Simulation summary

Task: estimate the r2SCAN+rVV10 result for Cs3Pb2CuCl9 (space group No. 164).
Answer: theoretical band gap 0.00 eV

Task: estimate the r2SCAN result for Pt5GaP (space group No. 123).
Answer: real part of the dielectric function at 633 nm 3.8 and imaginary part of the dielectric constant at a wavelength of 633 nm 35

Task: estimate the r2SCAN result for SrPdAg4 (space group P-6m2).
Answer: average Bader volume of Sr 19.7 Å^3, average Bader volume of Pd 21.4 Å^3 and average Bader volume of Ag 21.0 Å^3

Q: What does r2SCAN+rVV10 give for C7H12Cl6N6O6 (space group No. 5)?
A: The atomic volume is 11.5 Å³ per atom.
Measurements on it find a volume of 12.30 Å³/atom (295 K, diffraction).